DFT results

Task: estimate the HSE06 with spin-orbit coupling where it matters, over all directions result for Bi₃NbO₇ [C222₁].
Answer: average electron effective mass 0.80 mₑ

Q: What does r2SCAN give for the (010) surface of BaPbTi₂O₆ [Amm2]?
A: The surface formation energy is 1.05 J/m².

Q: What does r²SCAN+rVV10 give for the (331) surface of TiTaOs₂ [Fm-3m]?
A: The surface formation energy is 3.08 J/m².

Task: estimate the r²SCAN+rVV10 result for Hg₂CdO₂(SO₄) [P-1].
Answer: theoretical energy band gap 1.86 eV

Task: estimate the r²SCAN+rVV10 result for VS₂ [P6₃/mmc].
Answer: enthalpy of formation -1.04 eV per atom

Task: estimate the r2SCAN result for B2 NiGa.
Answer: shear modulus G 51 GPa and Young modulus 139 GPa

Q: What does r2SCAN give for the (100) surface of KLaPdO₃ [C2/m]?
A: The surface formation energy is 0.62 J/m².

Q: What does r2SCAN give for ErNbN₂ [P6₃/mmc]?
A: The shear modulus G is 179 GPa and the Young modulus is 435 GPa.

Q: What does BEEF-vdW, on RPBE's structures give for the (103) surface of Hf5Pt [P4/mmm] (slab: large)?
A: The E_ads(O) from BEEF-vdW is -3.78 eV.

Task: estimate the r2SCAN result for α-quartz BeF₂ [P3₁21].
Answer: enthalpy of formation -3.50 eV per atom
As measured, BeF2 (P3121) has a formation enthalpy of -1026.8 kJ/mol (quartz type, 298 K).

Q: What does HSE06 give for K₂BaSnTe₄ [I-42m]?
A: The enthalpy of formation is -1.10 eV per atom.

Task: estimate the r2SCAN result for the (01-12) surface of K₄Au₇Ge₂ [R-3m].
Answer: surface formation energy 0.49 J/m²

Q: What does r2SCAN give for TlFeSe2 [C2/m]?
A: The compression modulus is 20 GPa.

Task: estimate the HSE06 result for CaMgZnN₂ [P3m1].
Answer: volume 12.6 Å3/atom

Q: What does r2SCAN give for the (20-21) surface of Sr₂Pd₁₂Ga₇ [P-6]?
A: The surface formation energy is 1.23 J/m².

Task: estimate the r²SCAN+rVV10 result for U₂PdC₂ [I4/mmm].
Answer: density ρ 12.83 g/cm^3, ΔE vs. competing phases 51 meV atom⁻¹, cohesive energy of the solid 6.68 eV per atom and density of states at the Fermi level 0.71 per eV per atom

Task: estimate the HSE06 result for BiNbO₄ [Pnna].
Answer: theoretical lowest direct bandgap 4.53 eV, density ρ 7.24 g/cm^3 and ΔE vs. competing phases -37 meV atom⁻¹
In experiments on BiNbO4 (P-1), the band gap is 3.36 eV (powder, diffuse reflectance). In experiments on BiNbO4 (phase not stated), the density is 7.297 g/cm³ (from XRD lattice parameters).

Q: What does r2SCAN give for Ag₄Al₇ [C2/m]?
A: The density ρ is 5.74 g/cm^3, the ΔE vs. competing phases is 17 meV atom⁻¹, the cohesive energy of the solid is 3.34 eV per atom and the density of states at the Fermi level is 0.30 per eV per atom.

Q: What does r²SCANh give for Ti₁₅WO₃₂ [P-4m2]?
A: The volume is 11.4 Å3/atom.

Task: estimate the HSE06 result for CuZn₂AlS₄ [I-4].
Answer: theoretical energy band gap 3.05 eV

Task: estimate the an optimally tuned hybrid with spin-orbit coupling result for SrGeSe₂ [P2₁/c].
Answer: theoretical energy band gap 2.40 eV

Q: What does r2SCAN give for Mg2CdO3 [Immm]?
A: The compression modulus is 157 GPa.

Q: What does r²SCAN+rVV10 give for half-Heusler TaRhSn?
A: The density ρ is 11.57 g/cm^3, the ΔE vs. competing phases is -96 meV atom⁻¹ and the cohesive energy of the solid is 6.40 eV per atom.

Task: estimate the r2SCAN result for Mn₂FeGeN [P4/mmm].
Answer: enthalpy of formation -0.26 eV per atom